DFT results

When ordered Mg<sub>0.5</sub>Zn<sub>0.5</sub>GeP<sub>2</sub> [#82] is calculated with DFT (PBEsol), the elastic Debye temperature is 396.5 K. When ordered CsPbI<sub>0.5</sub>Br<sub>2.5</sub> [#8] is calculated with PET-OMAD-S (machine-learned potential), the transverse speed of sound in a polycrystal is 1.147 km/s and the elastic Debye temperature is 113.2 K. When the intermetallic Zr<sub>2</sub>ZnIn(110) surface [#123] (4.3 Å slab) is calculated with DFT (PBEsol), the work function is 3.8 eV. When the (010) face of tin tantalum niobium oxide SnTaNbO<sub>6</sub> [#8] (5.8 Å slab) is calculated with r2SCAN meta-GGA, the ionization energy is 7.1 eV. When the (110) surface of CaLaZn [I4mm] (5.1 Å film) is calculated with HSE06 hybrid DFT, the calculated band gap is 0.0 eV. We ran AM05 on the barium vanadium oxide Ba<sub>2</sub>V<sub>3</sub>O<sub>9</sub> [#4] and found that its largest spin moment on one atom is 0.914 μB. We ran r2SCAN meta-GGA on a neutral O vacancy defect (site 6 of 8) in HfSn<sub>2</sub>GeO<sub>8</sub> [#8] (36 atoms per supercell, pure elements as reference) and found that its defect formation energy is 5.4 eV. When the ordered Ba<sub>0.5</sub>Ca<sub>0.5</sub>AuAs(11-20) surface [#164] (6.7 Å slab) is calculated with HSEsol+SOC, the ionization energy is 4.0 eV. When a Cu substitutional on Ag (site 1 of 2) in intermetallic PtAg<sub>3</sub> [#139] (substituted fraction x = 1/24) is calculated with DFT (PBEsol), the density of states within about 0.4 eV of the Fermi level is 0.297 states/eV per atom. We ran HSE06 hybrid DFT on Ba substituting for K in K2LiCrF6 [Fm-3m] (1 in 8) and found that its net spin moment of the cell is 13 μB and its largest spin moment on one atom is 3.081 μB. Experiment gives Ba2LaRuO6 (P-1) an ordered moment of 1.96 μB (powder, for Ru, neutron diffraction). When Ba2LaRuO6 [P-1] is calculated with LC-ωPBE (remark: not the ground state), the calculated widest gap near the Fermi level is 7.708 eV, the calculated gap between filled and empty levels is 7.708 eV and the largest spin moment on one atom is 1.999 μB. We ran r2SCAN meta-GGA on a Pd substitutional on Ta (6-fold site) in Ta<sub>4</sub>AlC<sub>3</sub> MAX phase (3.12% Pd substitution) and found that its density of states within about 0.4 eV of the Fermi level is 0.304 states/eV per atom. When ordered Sr<sub>0.5</sub>Ca<sub>0.5</sub>AgAs [#164] is calculated with HSE06 hybrid DFT, the calculated band gap is 0.4 eV. When a Zr substitutional on Al (6-fold site) in delta-Al<sub>3</sub>Ni<sub>2</sub> [#164] (substituted fraction x = 1/18) is calculated with rev-vdW-DF2 (remark: doubtful: it includes the strain energy of another functional's geometry), the substitution energy is 1.3 eV. When the Sr<sub>4</sub>SbTe<sub>2</sub>Cl(100) surface [#139] (6.5 Å slab) is calculated with HSE06 hybrid DFT, the surface energy is 0.3 J/m2. We ran HISS on Co4Ni5 [I4/mmm] and found that its calculated band gap is 0.0 eV. We ran HSE06 hybrid DFT on an As substitutional on N (site 3 of 7) in yttrium scandium indium nitride Y<sub>2</sub>Sc<sub>3</sub>In<sub>2</sub>N<sub>7</sub> [#160] (substituted fraction x = 1/21) (remark: doubtful: it includes the strain energy of another functional's geometry) and found that its substitution energy is 3.5 eV. We ran r2SCAN meta-GGA on N substituting for C (site 1 of 8) in NbSi3C4 [Pm] (1 in 16) and found that its lattice constant a is 5.517 Å, its lattice constant b is 3.116 Å, its lattice constant c is 10.46 Å, its mean distance from the doped site to its 4 nearest neighbours is 1.978 Å and its change in volume per atom is -0.539 %. When the intermetallic Pd<sub>3</sub>In(0001) surface [#194] (20.4 Å slab) is calculated with MACE-MPA-0 (machine-learned potential), the surface energy is 1.2 J/m2. We ran HSE06 hybrid DFT on a neutral Nb vacancy defect (site 1 of 2) in ordered Ta<sub>0.25</sub>Nb<sub>0.75</sub>Mo [#47] (32 atoms per supercell, pure elements as reference) (remark: doubtful: it includes the strain energy of another functional's geometry) and found that its defect formation energy is 5.3 eV. We ran r2SCAN meta-GGA on ordered Cs<sub>2</sub>Te<sub>1.5</sub>Se<sub>1.5</sub> [#1] and found that its density is 4.529 g/cm³, its mean distance to the nearest neighbour is 3.039 Å, its lattice constant a is 7.247 Å, its lattice constant b is 7.251 Å, its lattice constant c is 8.542 Å and its mean distance from Te to its nearest neighbour is 2.638 Å. We ran DFT (PBEsol) on the intermetallic Sc<sub>4</sub>AgCu(110) surface [#123] (6.9 Å slab) and found that its work function is 3.2 eV. When Pd2Bi [Cmc21] is calculated with SCAN+rVV10 (remark: doubtful: it includes the strain energy of another functional's geometry), the energy of formation is -0.2 eV/atom. When the intermetallic Ti<sub>2</sub>Ta(10-11) surface [#191] (11.3 Å slab) is calculated with HSEsol, the calculated band gap is 0.0 eV.